Relaxed structures from a DFT study of interstitial Pt in BeO (P63mc)

They can include metastable forms and reference structures, such as a clean host or a free molecule. Learned potentials proposed many of the starting structures, and made any amorphous part.

A periodic cell (Be112O112Pt, charge -3, net moment 1 μB), relaxed in r2SCAN with forces of up to 0.11 eV/Å left:
225
Lattice="-1.3454 11.6517 -4.3705 -9.4179 6.991 4.3705 9.4179 -2.3303 8.741" pbc="T T T"
O -1.345 8.541 -2.714
O -2.762 10.789 -2.69
O 0.088 10.76 -2.714
Be -1.336 10.128 -2.169
O -4.272 13.015 -1.901
Be -2.972 12.217 -1.839
O 0.009 3.149 -0.702
O -1.353 5.477 -0.54
O -2.69 7.784 -0.531
O 0.011 7.778 -0.526
O -4.07 10.072 -0.492
O -1.333 10.086 -0.503
O 1.377 10.071 -0.52
O -6.714 14.737 -0.521
O -5.629 12.29 -0.315
O -2.708 12.306 -0.255
Be -4.119 13.188 -0.208
Be -2.675 6.208 -0.003
Be -0.025 6.205 0.018
Be -4.04 8.531 0.012
Be -1.334 8.544 0.007
Be 1.357 8.542 0.015
Be 0.02 10.86 0.047
Be -8.053 15.528 0
Be -1.408 3.655 0.112
Be -5.434 10.81 0.095
Be -2.686 10.813 0.124
Be -6.81 13.194 0.088
O -1.959 2.334 0.777
Pt -0.124 1.541 1.59
O -4.01 3.864 1.61
O -5.372 6.201 1.65
O -6.69 8.542 1.602
O 4.054 8.568 1.649
O -8.051 10.891 1.616
O 2.699 10.894 1.643
O 1.406 3.989 1.673
O -2.701 6.27 1.655
O 0.044 6.315 1.673
O 2.72 6.262 1.665
O -4.036 8.538 1.663
O -1.334 8.555 1.668
O 1.373 8.579 1.668
O -5.387 10.829 1.727
O -2.694 10.814 1.744
O 0.007 10.86 1.694
O -9.433 13.209 1.656
O -6.769 13.213 1.722
O -4.078 13.197 1.709
O -8.054 15.499 1.656
O -5.396 15.535 1.671
O -1.245 4.17 1.772
O -1.338 13.202 1.784
Be -2.548 2.922 2.08
Be -2.69 12.453 2.13
Be 2.67 3.09 2.19
Be -3.995 5.396 2.172
Be 4.041 5.446 2.184
Be 1.375 5.508 2.194
Be -1.331 5.583 2.242
Be -5.367 7.75 2.187
Be -2.694 7.787 2.19
Be 0.028 7.818 2.198
Be 2.715 7.801 2.194
Be -6.739 10.082 2.207
Be -4.043 10.08 2.237
Be -1.336 10.098 2.225
Be 1.361 10.124 2.203
Be 4.043 10.121 2.157
Be -8.093 12.43 2.22
Be -5.383 12.424 2.193
Be -0.029 12.45 2.181
Be -6.723 14.749 2.211
Be -4.044 14.728 2.163
Be -9.419 14.759 2.195
Be -8.031 17.035 2.192
Be 1.55 0.677 2.27
Be 0 3.424 2.381
O -7.944 7.696 3.629
O 4.066 0.767 3.814
Be 0.012 1.552 3.814
O 5.379 3.137 3.802
O -6.705 5.414 3.829
O -4.023 5.441 3.832
O 4.042 5.454 3.837
O -5.354 7.76 3.829
O -2.682 7.794 3.843
O 2.713 7.801 3.844
O 5.385 7.779 3.834
O -6.744 10.084 3.85
O 4.068 10.135 3.823
O -4.049 14.751 3.834
O 1.481 0.705 3.934
O 2.701 3.11 3.851
O -2.659 3.181 3.947
O -1.333 5.535 3.901
O 1.374 5.49 3.856
O 0.024 7.809 3.853
Be -9.361 8.476 3.881
O -4.045 10.093 3.873
O -1.332 10.105 3.866
O 1.371 10.113 3.85
O -8.085 12.431 3.858
O -5.4 12.418 3.865
O -2.705 12.423 3.866
O 0.015 12.423 3.867
O -6.722 14.757 3.86
O 0.034 3.263 3.994
Be 5.364 1.582 4.303
Be -1.349 13.198 4.342
Be -2.688 15.504 4.315
Be 4.046 -0.775 4.361
Be 2.715 1.551 4.408
Be -4.002 3.876 4.377
Be -1.353 3.924 4.433
Be 1.379 3.92 4.434
Be 4.033 3.895 4.36
Be -8.065 6.235 4.377
Be -5.367 6.202 4.356
Be -2.689 6.234 4.378
Be 0.019 6.248 4.388
Be 2.708 6.244 4.373
Be 5.387 6.235 4.371
Be -6.739 8.525 4.373
Be -4.032 8.546 4.376
Be -1.334 8.559 4.374
Be 1.368 8.571 4.379
Be 4.066 8.588 4.39
Be 6.745 8.611 4.361
Be -8.121 10.851 4.386
Be -5.405 10.87 4.387
Be -2.695 10.89 4.37
Be 0.016 10.889 4.377
Be 2.728 10.893 4.389
Be -6.735 13.2 4.382
Be -4.042 13.196 4.362
Be 1.352 13.195 4.379
Be -5.372 15.532 4.365
O 5.316 1.613 5.894
O -2.683 15.486 5.935
O 2.702 1.565 6.047
O 4.033 3.897 6.01
O 6.72 3.893 6.007
O -5.351 6.196 6.013
O -2.688 6.222 6.028
O 0.017 6.225 6.034
O 2.691 6.208 6.021
O 5.366 6.191 6.023
O -6.586 8.53 6.016
O 3.989 8.503 6.044
O -3.993 8.55 6.017
O -1.331 8.554 6.017
O 1.343 8.551 6.028
O -5.379 10.886 6.03
O -2.69 10.886 6.02
O -0.009 10.881 6.024
O 2.654 10.854 6.042
O -4.035 13.211 6.029
O -1.337 13.199 6.023
O 1.365 13.19 6.032
O -1.348 3.902 6.08
O 1.38 3.898 6.063
Be 6.688 0.862 6.347
Be 4.04 0.798 6.545
Be 0.004 3.068 6.532
Be 5.376 3.121 6.537
Be -4.028 5.421 6.545
Be -5.32 7.754 6.545
Be -2.672 7.775 6.536
Be 0.008 7.775 6.544
Be -4.038 10.115 6.536
Be -1.353 10.117 6.543
Be -4.024 14.765 6.549
Be -1.338 14.753 6.535
Be 2.702 3.104 6.567
Be 8.061 3.104 6.585
Be -1.338 5.435 6.551
Be 1.355 5.43 6.56
Be 4.034 5.425 6.553
Be 6.731 5.441 6.561
Be 2.671 7.74 6.562
Be 5.337 7.724 6.583
Be 1.313 10.111 6.567
Be -2.686 12.44 6.55
Be 0.01 12.436 6.558
Be 2.748 12.413 6.558
Be 3.85 9.99 6.751
O 6.568 0.953 7.839
O 8.059 -1.635 7.898
O 4.02 0.781 8.197
O 0.008 3.107 8.205
O 2.703 3.098 8.209
O 5.362 3.149 8.188
O -4.034 5.431 8.188
O -1.34 5.443 8.188
O 1.351 5.421 8.195
O 4.035 5.427 8.199
O 2.655 7.718 8.203
O -2.685 7.785 8.166
O 0.001 7.774 8.174
O -1.364 10.125 8.179
O 1.275 10.105 8.213
O -2.689 12.446 8.207
O -0.001 12.436 8.213
O -1.338 14.764 8.197
Be 6.815 -0.637 8.364
Be 5.387 1.57 8.677
Be 1.346 3.853 8.712
Be 4.04 3.88 8.745
Be -2.698 6.221 8.676
Be 0.013 6.218 8.691
Be 2.696 6.196 8.72
Be -1.338 8.572 8.68
Be 1.346 8.55 8.727
Be -2.7 10.892 8.732
Be -1.341 13.228 8.749
Be -0.031 10.887 8.752
O 1.361 3.841 10.34
O -2.707 6.23 10.283
O 0.031 6.216 10.31
O -1.335 8.584 10.279
Be -1.352 5.398 10.727
Be 1.416 5.393 10.8
Be -0.008 7.819 10.831
Be 2.711 3.087 10.925

A periodic cell (Be112O112Pt, charge -1, net moment 1 μB), relaxed in r2SCAN:
225
Lattice="-1.3454 11.6517 -4.3705 -9.4179 6.991 4.3705 9.4179 -2.3303 8.741" pbc="T T T"
O -1.439 8.416 -2.718
O -2.849 10.855 -2.712
O -4.046 13.21 -2.722
Be -2.686 12.426 -2.179
Be -1.618 9.937 -2.111
O -0.005 3.114 -0.544
O -1.35 5.433 -0.548
O 0.003 7.74 -0.526
O -2.702 7.757 -0.534
O -4.052 10.09 -0.53
O -1.361 10.085 -0.523
O -5.389 12.423 -0.547
O -2.71 12.442 -0.523
O -6.724 14.744 -0.547
O 1.554 9.856 -0.337
Be 0.13 10.943 -0.228
Be 0.022 1.539 0.008
Be -1.347 3.884 -0.007
Be -2.688 6.212 -0.007
Be -0.006 6.2 -0.007
Be -4.032 8.544 -0.003
Be -1.326 8.539 0.013
Be -5.384 10.876 -0.008
Be -2.683 10.889 0.01
Be -6.731 13.199 -0.012
Be -4.052 13.203 -0.011
Be -8.075 15.555 0.001
Be 1.394 8.411 0.08
Be 2.75 10.827 0.071
Pt -9.557 17.794 1.186
O -4.04 3.882 1.64
O -1.372 3.914 1.64
O 1.333 3.926 1.648
O -5.343 6.225 1.591
O -2.686 6.224 1.637
O -0.008 6.213 1.649
O -4.03 8.545 1.643
O -6.696 8.57 1.589
O -8.074 10.869 1.634
O -5.368 10.871 1.635
O -2.689 10.877 1.65
O 0.024 10.882 1.617
O -9.417 13.192 1.64
O -6.714 13.165 1.636
O -4.043 13.196 1.641
O -5.354 15.502 1.641
O -0.034 1.644 1.673
O 2.698 6.203 1.655
O -1.34 8.541 1.655
O 1.344 8.481 1.718
O 4.025 8.539 1.651
O 2.723 10.873 1.701
O -1.4 13.238 1.718
O -8.015 15.46 1.666
Be -1.315 10.112 2.146
Be -0.007 12.419 2.138
Be -2.694 3.107 2.18
Be -0.031 3.166 2.193
Be 2.715 3.188 2.17
Be -4.011 5.435 2.168
Be 4.048 5.447 2.184
Be -1.353 5.452 2.179
Be 1.34 5.454 2.184
Be 2.693 7.75 2.207
Be -5.37 7.772 2.168
Be -2.689 7.776 2.183
Be -0.009 7.756 2.204
Be -6.713 10.119 2.166
Be -4.026 10.091 2.183
Be 1.342 10.087 2.153
Be 4.048 10.09 2.201
Be -8.073 12.423 2.175
Be -5.373 12.412 2.177
Be -2.71 12.421 2.194
Be -6.694 14.701 2.188
Be -4.03 14.742 2.172
Be -9.417 14.761 2.187
Be 1.399 1.035 2.376
Be -7.824 17.004 2.369
O 2.279 -0.239 2.735
O -6.626 5.392 3.646
O -8.056 7.878 3.646
O -2.694 3.108 3.83
O 5.374 3.1 3.834
O -0.049 3.196 3.847
O 2.702 3.166 3.839
O -4 5.427 3.799
O 4.033 5.447 3.834
O -1.351 5.465 3.828
O 1.341 5.46 3.836
O -5.389 7.762 3.811
O -2.7 7.772 3.829
O -0.014 7.768 3.847
O 2.686 7.763 3.849
O 5.351 7.765 3.823
O -6.717 10.132 3.8
O -4.037 10.082 3.83
O -1.344 10.096 3.819
O 1.346 10.094 3.83
O 4.046 10.089 3.845
O -8.074 12.421 3.827
O -5.364 12.409 3.826
O -2.704 12.41 3.83
O 0.002 12.413 3.805
O -6.676 14.67 3.841
O -4.026 14.741 3.816
O 4.047 0.777 3.915
O 1.244 1.074 4.041
Be -5.353 6.194 4.338
Be -6.727 8.577 4.339
Be -0.001 10.864 4.349
Be -1.345 13.168 4.316
Be 1.344 13.177 4.328
Be 5.378 1.545 4.37
Be 2.685 1.623 4.441
Be -4.037 3.878 4.357
Be -1.371 3.926 4.37
Be 1.334 3.905 4.365
Be 4.043 3.896 4.366
Be -2.687 6.227 4.361
Be -0.004 6.224 4.369
Be 2.687 6.216 4.37
Be 5.375 6.211 4.357
Be -4.056 8.529 4.398
Be -1.359 8.549 4.365
Be 1.336 8.548 4.36
Be 4.026 8.539 4.373
Be 6.725 8.529 4.356
Be -8.075 10.877 4.362
Be -5.368 10.872 4.361
Be -2.694 10.856 4.361
Be 2.691 10.866 4.36
Be 5.391 10.868 4.374
Be -6.705 13.161 4.37
Be -4.033 13.195 4.362
Be -5.373 15.513 4.365
Be -0.089 1.661 4.45
O -1.356 13.149 5.942
O -2.739 15.557 5.948
O 6.733 -0.775 6.022
O 5.392 1.546 6.03
O 6.702 3.84 6.011
O -1.35 3.894 6.024
O 1.34 3.886 6.026
O 4.032 3.878 6.024
O -5.225 6.135 5.955
O -2.645 6.215 6.008
O 0.01 6.215 6.017
O 2.679 6.21 6.021
O 5.351 6.194 6.013
O -4.054 8.532 6.026
O -1.357 8.545 6.014
O 1.327 8.543 6.012
O 3.984 8.54 6.019
O -6.715 8.718 5.957
O -5.357 10.915 6.01
O -2.699 10.855 6.01
O -0.003 10.865 6.009
O 2.685 10.866 6.013
O -4.031 13.211 6.011
O 1.349 13.168 5.964
O 2.712 1.576 6.073
Be -1.475 14.679 6.385
Be 5.376 3.082 6.549
Be 8.07 3.103 6.542
Be -3.955 5.415 6.537
Be -1.333 5.447 6.542
Be 1.343 5.437 6.546
Be 4.024 5.429 6.54
Be -2.725 7.77 6.546
Be -0.016 7.775 6.538
Be 2.661 7.771 6.545
Be -4.053 10.062 6.548
Be -1.354 10.091 6.543
Be 1.338 10.094 6.545
Be 4.029 10.095 6.546
Be -2.705 12.397 6.539
Be -0.004 12.414 6.529
Be 2.696 12.41 6.545
Be -4.056 14.759 6.547
Be 4.052 0.773 6.566
Be 6.73 0.775 6.554
Be -0.01 3.123 6.57
Be 2.688 3.115 6.565
Be 6.674 5.365 6.555
Be -5.594 7.642 6.628
Be 5.293 7.752 6.56
O -1.513 14.655 7.949
O 8.083 -1.562 8.195
O 4.048 0.77 8.209
O 6.731 0.769 8.204
O 0.005 3.115 8.222
O 2.687 3.114 8.22
O 5.385 3.097 8.196
O -3.975 5.418 8.206
O -1.334 5.445 8.181
O 1.349 5.437 8.206
O 4.039 5.439 8.182
O -2.685 7.766 8.205
O -0.002 7.774 8.185
O 2.681 7.773 8.19
O -1.348 10.095 8.196
O 1.338 10.098 8.195
O -2.713 12.398 8.187
O -0.004 12.433 8.187
Be 5.386 1.544 8.736
Be -1.367 3.897 8.698
Be 1.346 3.887 8.72
Be 4.057 3.892 8.706
Be -2.674 6.217 8.736
Be -0.011 6.229 8.704
Be 2.709 6.227 8.703
Be -1.349 8.546 8.729
Be 1.338 8.549 8.728
Be -2.703 10.86 8.727
Be -0.006 10.879 8.733
Be -1.362 13.199 8.719
O -0.022 6.239 10.336
O 1.341 3.882 10.432
O -1.346 8.543 10.382
Be 2.803 3.043 10.802
Be 1.352 5.565 10.804
Be -1.348 5.442 10.909
Be -0.007 7.782 10.919
Be 1.317 3.863 12.239

A periodic cell (Be112O112Pt, charge +1, net moment 1 μB), relaxed in r2SCAN:
225
Lattice="-1.3454 11.6517 -4.3705 -9.4179 6.991 4.3705 9.4179 -2.3303 8.741" pbc="T T T"
O -1.361 8.542 -2.707
O -2.639 10.904 -2.668
O 0.016 10.878 -2.707
O -4.043 13.199 -2.702
Be -1.321 10.077 -2.137
Be -2.695 12.458 -2.135
O -4.042 10.091 -0.556
O 0.015 3.141 -0.53
O -1.352 5.428 -0.532
O -2.684 7.747 -0.5
O -0.023 7.762 -0.539
O -1.343 10.086 -0.517
O 1.343 10.095 -0.531
O -5.388 12.45 -0.497
O -2.699 12.435 -0.512
O -6.731 14.765 -0.53
Be 0.072 1.635 0.022
Be -1.35 3.885 0.006
Be -2.692 6.201 0.015
Be -0.02 6.21 0
Be -4.042 8.543 -0.012
Be -1.36 8.533 0.018
Be 1.29 8.542 -0.005
Be -5.382 10.864 -0.022
Be -2.709 10.857 -0.014
Be -0.008 10.871 0.011
Be -6.741 13.211 -0.004
Be -4.044 13.209 0.013
Be -1.344 13.202 0
Be -8.077 15.539 -0.008
O 3.823 8.566 1.483
O 2.67 6.206 1.634
O -4.035 8.545 1.648
O 1.281 8.541 1.642
O -5.38 10.87 1.635
O -2.696 10.866 1.638
O -9.428 13.209 1.648
O -6.743 13.212 1.636
O -1.34 13.198 1.638
O -8.091 15.542 1.637
O 0.012 1.564 1.667
O -4.034 3.876 1.656
O -1.351 3.875 1.656
O 1.339 3.882 1.653
O -5.344 6.209 1.657
O -2.686 6.203 1.661
O -0.013 6.207 1.65
O -1.363 8.54 1.658
O -6.707 8.555 1.661
O -8.063 10.908 1.653
O -0.008 10.872 1.655
O 2.686 10.877 1.653
O -4.04 13.212 1.681
O -5.385 15.536 1.671
Be -5.413 12.411 2.14
Be -2.669 12.407 2.144
Be -6.764 14.752 2.143
Be -4.048 14.758 2.148
Be 1.352 0.775 2.201
Be -2.695 3.105 2.193
Be -0.004 3.115 2.198
Be 2.671 3.081 2.188
Be -4.019 5.429 2.189
Be -1.35 5.429 2.19
Be 1.321 5.428 2.188
Be 3.97 5.357 2.193
Be -5.365 7.769 2.181
Be -2.701 7.764 2.182
Be -0.04 7.76 2.19
Be 2.582 7.755 2.192
Be -6.723 10.107 2.175
Be -4.039 10.092 2.172
Be -1.353 10.09 2.182
Be 1.328 10.096 2.188
Be 4.025 10.09 2.181
Be -8.084 12.442 2.178
Be 0.002 12.42 2.184
Be -9.433 14.755 2.183
Be -8.066 17.089 2.188
Pt 5.909 8.068 2.862
O 1.338 0.765 3.841
O 4.025 0.783 3.836
O -0.01 3.105 3.845
O 2.666 3.077 3.834
O 5.374 3.098 3.837
O -6.682 5.439 3.835
O -4.025 5.431 3.843
O -1.348 5.428 3.842
O 1.331 5.429 3.833
O 3.987 5.355 3.828
O -8.048 7.781 3.842
O -5.373 7.769 3.835
O -2.701 7.767 3.833
O -0.037 7.76 3.837
O 2.596 7.767 3.827
O -6.737 10.094 3.83
O -4.039 10.098 3.833
O -1.347 10.088 3.835
O 1.334 10.097 3.838
O 4.032 10.065 3.845
O -8.089 12.434 3.831
O -5.424 12.394 3.781
O -2.658 12.391 3.792
O 0.004 12.423 3.836
O -6.787 14.749 3.779
O -2.695 3.106 3.851
O -4.069 14.746 3.966
Be -4.029 12.993 4.218
Be -5.575 15.658 4.218
Be -6.765 13.192 4.342
Be -1.328 13.202 4.347
Be 4.011 -0.745 4.373
Be 2.677 1.543 4.377
Be 5.377 1.552 4.372
Be 4.005 3.833 4.377
Be -4.04 3.884 4.365
Be -1.351 3.882 4.371
Be 1.34 3.88 4.368
Be -7.961 6.235 4.391
Be -5.356 6.219 4.365
Be -2.687 6.218 4.359
Be -0.006 6.211 4.366
Be 2.675 6.205 4.376
O 5.016 7.556 4.445
Be -4.036 8.542 4.368
Be -1.363 8.538 4.37
Be 1.286 8.542 4.376
Be -6.708 8.55 4.37
Be -5.403 10.839 4.361
Be -2.678 10.839 4.369
Be -8.068 10.891 4.373
Be -0.006 10.873 4.371
Be 2.677 10.877 4.377
Be 5.375 10.873 4.395
Be 1.351 13.199 4.371
Be 5.291 6.054 4.525
Be 3.854 8.546 4.524
Be 7.105 8.756 4.573
Be -4.48 14.517 5.512
O -2.323 15.748 5.82
O -4.125 13.031 5.864
O 2.686 1.539 6.024
O 5.381 1.54 6.023
O -1.361 3.877 6.044
O 1.348 3.883 6.013
O 4.022 3.85 6.028
O 6.729 3.86 6.024
O -5.384 6.219 6.012
O -2.692 6.224 6.003
O 0.001 6.218 6.012
O 2.691 6.214 6.031
O -6.732 8.533 6.019
O -4.041 8.542 6.02
O -1.361 8.549 6.021
O 1.31 8.549 6.026
O -5.413 10.829 6.01
O -2.694 10.874 6.021
O -0.013 10.882 6.021
O 2.675 10.891 6.027
O -1.35 13.226 6.007
O 1.348 13.206 6.024
O 5.375 6.082 6.154
O 3.921 8.607 6.155
Be 0.018 3.096 6.526
Be 1.344 5.437 6.548
Be -4.037 5.471 6.515
Be -1.346 5.462 6.525
Be 5.338 7.741 6.454
Be -1.191 14.78 6.502
Be 4.034 0.773 6.561
Be 6.725 0.78 6.557
Be 2.689 3.089 6.555
Be 5.378 3.094 6.561
Be 8.067 3.101 6.558
Be 4.01 5.393 6.612
Be 6.731 5.394 6.609
Be -5.385 7.771 6.554
Be -2.697 7.777 6.551
Be -0.018 7.776 6.552
Be 2.639 7.767 6.609
Be -4.046 10.087 6.556
Be -1.351 10.099 6.556
Be 1.331 10.102 6.556
Be 4.006 10.125 6.608
Be -2.701 12.425 6.551
Be 0.002 12.426 6.553
Be 2.687 12.431 6.557
O 8.151 -1.473 8.241
O 4.039 0.768 8.209
O 6.726 0.762 8.209
O 0.034 3.091 8.155
O 2.704 3.093 8.202
O 5.386 3.095 8.21
O 1.341 5.436 8.205
O 4.013 5.417 8.242
O -4.053 5.491 8.161
O -1.344 5.478 8.155
O -2.695 7.776 8.204
O -0.006 7.787 8.2
O 2.662 7.758 8.239
O -1.353 10.105 8.205
O 1.336 10.107 8.203
O -2.722 12.441 8.214
O -0.012 12.434 8.203
O -1.223 14.785 8.245
Be -1.229 3.953 8.645
Be 5.382 1.546 8.745
Be 1.387 3.886 8.723
Be -2.686 6.234 8.718
Be 0.022 6.251 8.722
Be -1.35 8.554 8.74
Be 1.338 8.559 8.748
Be -2.697 10.862 8.746
Be -0.009 10.879 8.738
Be 4.048 3.871 8.752
Be 2.687 6.211 8.759
Be -1.349 13.201 8.762
O 1.458 3.899 10.382
O -2.677 6.201 10.378
O 0.068 6.304 10.382
O -1.346 8.544 10.394
Be 2.752 3.106 10.924
Be 1.389 5.462 10.922
Be -1.251 5.56 10.867
Be 0.025 7.82 10.927

A periodic cell (Be112O112Pt, charge +3, net moment 1 μB), relaxed in r2SCAN:
225
Lattice="-1.3454 11.6517 -4.3705 -9.4179 6.991 4.3705 9.4179 -2.3303 8.741" pbc="T T T"
Pt -1.34 11.652 -3.759
O -1.338 8.57 -2.709
O -4.008 13.192 -2.722
O -2.62 10.901 -2.444
O 0.03 10.855 -2.351
Be -1.297 9.995 -1.929
Be -2.778 12.48 -1.942
O -0.013 3.175 -0.637
O -1.35 5.444 -0.544
O -2.687 7.769 -0.528
O -0.002 7.763 -0.526
O -4.037 10.098 -0.52
O 1.373 10.073 -0.476
O -5.377 12.433 -0.534
O -6.724 14.756 -0.544
O -1.346 10.059 -0.368
O -2.717 12.444 -0.382
Be -1.369 3.906 -0.008
Be -2.687 6.218 -0.001
Be 0 6.213 0.003
Be -4.02 8.548 0.008
Be 1.343 8.529 0.025
Be -5.372 10.887 0.003
Be 2.684 10.878 0.016
Be -6.724 13.209 -0.007
Be -8.063 15.514 0.002
Be -1.343 8.505 0.078
Be -2.703 10.86 0.086
Be 0.025 10.852 0.089
Be -4.066 13.224 0.066
Be -1.343 13.222 0.087
O -4.023 3.878 1.646
O -1.333 3.865 1.638
O 1.332 3.863 1.641
O -5.335 6.22 1.615
O -6.69 8.569 1.601
O 3.983 8.553 1.613
O -8.049 10.912 1.609
O -9.42 13.218 1.642
O -6.726 13.214 1.642
O -8.068 15.539 1.641
O -5.385 15.538 1.645
O -2.674 6.205 1.651
O 0.002 6.2 1.655
O 2.68 6.204 1.652
O -4.027 8.542 1.657
O -1.346 8.516 1.7
O 1.328 8.532 1.669
O -5.378 10.881 1.652
O -2.7 10.868 1.706
O 0.002 10.866 1.71
O 2.674 10.884 1.661
O -4.057 13.216 1.69
O -1.349 13.219 1.715
O 0.013 1.481 1.928
Be -2.683 3.112 2.191
Be 0.002 3.134 2.205
Be 2.681 3.101 2.201
Be -3.989 5.431 2.183
Be -1.334 5.434 2.189
Be 1.338 5.43 2.188
Be 4.002 5.399 2.182
Be -0.005 7.75 2.211
Be -5.344 7.773 2.175
Be -2.685 7.756 2.206
Be 2.643 7.756 2.187
Be -6.707 10.13 2.172
Be -4.038 10.095 2.206
Be -1.347 10.083 2.219
Be 1.337 10.088 2.208
Be 3.985 10.111 2.165
Be -5.394 12.431 2.193
Be -2.705 12.423 2.203
Be 0.009 12.423 2.203
Be -8.059 12.469 2.178
Be -9.404 14.759 2.198
Be -6.725 14.756 2.178
Be -4.056 14.761 2.182
Be -8.021 17.056 2.235
Be 1.456 0.782 2.443
Be 6.57 8.531 3.404
O -6.67 5.405 3.739
O 5.319 7.746 3.733
O -8.061 7.795 3.669
O 4.032 0.778 3.843
O -2.689 3.106 3.842
O 5.376 3.117 3.83
O -4.031 5.438 3.83
O -1.343 5.429 3.843
O 1.345 5.429 3.843
O 4.033 5.435 3.831
O -5.401 7.764 3.827
O -2.7 7.759 3.849
O 2.684 7.765 3.835
O -6.742 10.085 3.826
O -4.053 10.088 3.848
O 4.027 10.1 3.819
O -8.076 12.426 3.828
O -5.4 12.415 3.835
O -2.703 12.418 3.842
O 0.005 12.421 3.842
O -6.738 14.747 3.826
O -4.052 14.758 3.843
O 0 3.111 3.864
O 2.687 3.106 3.851
O -0.001 7.755 3.855
O -1.351 10.089 3.859
O 1.346 10.09 3.85
O 1.375 0.793 4.006
Be -1.349 13.149 4.325
Be -4.056 13.174 4.34
Be 1.357 13.176 4.34
Be -5.423 15.545 4.333
Be 2.721 1.572 4.443
Be 5.37 1.57 4.358
Be -4.034 3.885 4.366
Be -1.349 3.885 4.381
Be 1.348 3.885 4.383
Be 4.033 3.888 4.369
Be -5.36 6.218 4.372
Be -2.686 6.211 4.369
Be 0 6.208 4.371
Be 2.686 6.212 4.364
Be 5.374 6.202 4.36
Be -4.034 8.541 4.374
Be -1.348 8.537 4.373
Be 1.339 8.539 4.373
Be -6.68 8.574 4.398
Be 4.008 8.554 4.36
Be -8.066 10.887 4.366
Be -5.387 10.871 4.373
Be -2.7 10.855 4.372
Be -0.001 10.857 4.371
Be 2.679 10.87 4.368
Be -6.737 13.201 4.368
O 6.65 -0.728 5.929
O 5.37 1.577 6.009
O -1.348 3.886 6.048
O 4.037 3.899 6.02
O 6.721 3.912 6.01
O -5.387 6.208 6.009
O -2.69 6.213 6.022
O 0.001 6.212 6.04
O 2.692 6.218 6.021
O 5.392 6.238 6.002
O -6.75 8.523 6.035
O -4.052 8.538 6.016
O -1.347 8.545 6.021
O 1.351 8.544 6.021
O 4.061 8.544 6.002
O -5.404 10.854 6.021
O -2.704 10.864 6.021
O 0.004 10.869 6.02
O 2.709 10.861 6.016
O -4.064 13.163 5.989
O -1.35 13.164 5.981
O 1.366 13.166 5.99
O 2.707 1.57 6.067
O 1.345 3.889 6.051
O -2.736 15.523 6.05
Be -1.362 14.674 6.272
Be -4.235 14.65 6.445
Be 6.691 0.822 6.527
Be 5.381 3.124 6.544
Be 8.054 3.154 6.548
Be -4.041 5.436 6.534
Be -1.353 5.445 6.529
Be 1.353 5.447 6.529
Be 4.045 5.446 6.536
Be -2.697 7.777 6.531
Be 0 7.784 6.53
Be 2.697 7.776 6.535
Be -1.349 10.097 6.543
Be 1.351 10.096 6.544
Be -2.712 12.392 6.542
Be 0.014 12.394 6.543
Be 4.041 0.783 6.565
Be -0.003 3.111 6.556
Be 2.708 3.115 6.555
Be 6.722 5.447 6.565
Be -5.375 7.756 6.565
Be 5.361 7.753 6.568
Be -4.049 10.088 6.553
Be 4.038 10.09 6.558
Be 2.722 12.393 6.551
O 7.942 -1.475 7.923
O -1.362 14.738 8.04
O 4.048 0.772 8.207
O 6.719 0.788 8.186
O 2.701 3.112 8.219
O 5.39 3.111 8.193
O -4.053 5.439 8.178
O -1.351 5.446 8.235
O 1.347 5.445 8.241
O 4.053 5.446 8.185
O -2.701 7.791 8.174
O -0.001 7.787 8.199
O 2.702 7.784 8.183
O -1.349 10.12 8.191
O 1.346 10.114 8.191
O -2.69 12.445 8.193
O -0.006 12.446 8.196
O -0.002 3.117 8.258
Be -1.384 3.877 8.642
Be 1.375 3.876 8.638
Be -0.004 6.257 8.629
Be 6.664 -0.738 8.731
Be 5.378 1.566 8.734
Be 4.072 3.899 8.705
Be 2.744 6.249 8.683
Be -2.754 6.256 8.664
Be -1.371 8.577 8.693
Be 1.368 8.574 8.697
Be -2.701 10.878 8.73
Be 0.001 10.876 8.73
Be -1.349 13.149 8.766
O -1.377 8.589 10.346
O 1.373 3.871 10.444
O -0.008 6.262 10.418
Be -1.468 5.512 10.63
Be 1.414 5.498 10.643
Be 2.889 2.995 10.822
Be -0.004 7.992 10.812
Be 1.475 3.811 12.149
Be -0.065 6.36 12.147
